First-principles data

Po6Bi5AsSe3 (Cm, monoclinic) was studied in rev-vdW-DF2, where its volume equals 33.3 Å³/atom.

Within PBEsol, RbMnSe2 (I-4m2) is found to have a volume of 26.8 Å³/atom.

ZrAu2Al2 (P4/nmm, tetragonal) was studied in PET-OMat-S (machine-learned potential), where its volume equals 18.5 Å³/atom.

Within r²SCAN, Au2AgIn2Sn (P-4m2, tetragonal) is found to have a volume of 23.2 Å³/atom.

Within PET-OMat-S (machine-learned potential), PtSbSe (P3m1, trigonal) is found to have a volume of 22.3 Å³/atom.

Zn2Hg2STe3 (Cm, monoclinic) was studied in BEEF-vdW, where its volume equals 31.5 Å³/atom.

Mg2LaPd (Cmcm, orthorhombic) was studied in SOGGA, where its volume equals 22.9 Å³/atom.

Within r²SCAN, CaAuP (P6_3/mmc, hexagonal) is found to have a volume of 20.8 Å³/atom. In the lab, it shows a volume of 20.47 Å³/atom (diffraction).

Within r²SCAN, Ba3LaO4 (C2/m, monoclinic) is found to have a volume of 19.9 Å³/atom.

Within HSE06, Mo4As5P (Cm, monoclinic) is found to have a volume of 16.6 Å³/atom.

Within r²SCAN, Zr3CoGe2 (Pnma) is found to have a volume of 18.3 Å³/atom.

Ca2Pt2In (C2/c, monoclinic) was studied in r²SCAN, where its volume equals 22.6 Å³/atom.

Within optB88-vdW, Pd6AlIn (Fm-3m, cubic) is found to have a volume of 15.8 Å³/atom.

Mg3V2O8 (R-3m, rhombohedral) was studied in SevenNet-0 (machine-learned potential), where its volume equals 11.4 Å³/atom.

RhNi3 (I4/mmm, tetragonal) was studied in SevenNet-l3i5 (machine-learned potential), where its volume equals 11.8 Å³/atom.

wurtzite AlSb (P63mc) was studied in PBEsol, where its volume equals 29.3 Å³/atom. Measurements on AlSb (F-43m) find a volume of 28.86 Å³/atom (diffraction).

Within PBEsol, La2Ni3Au4 (Fmmm) is found to have a volume of 17.7 Å³/atom.

Ca3Zn4 (Immm, orthorhombic) was studied in r²SCAN, where its volume equals 24.3 Å³/atom.

FePt2Ni (I-4m2, tetragonal) was studied in PET-OMat-S (machine-learned potential), where its volume equals 13.2 Å³/atom.

Within PET-OMat-S (machine-learned potential), Hg4S2SeTe (Amm2, orthorhombic) is found to have a volume of 30.3 Å³/atom.

Within LDA, Ba2SrMg3O6 (C2, monoclinic) is found to have a volume of 15.7 Å³/atom.

Within PBEsol, Ti7Fe4Co2 (C2/m, monoclinic) is found to have a volume of 13.1 Å³/atom.

Si4C3Ge (Pmc2_1, orthorhombic) was studied in PBEsol, where its volume equals 12.4 Å³/atom.

Within HSE06, Zr2Ti2Si3GeTe4 (Fmm2, orthorhombic) (remark: doubtful: it relaxed to a cell whose proportions differ from the given one's by over 8%) is found to have a volume of 21.8 Å³/atom.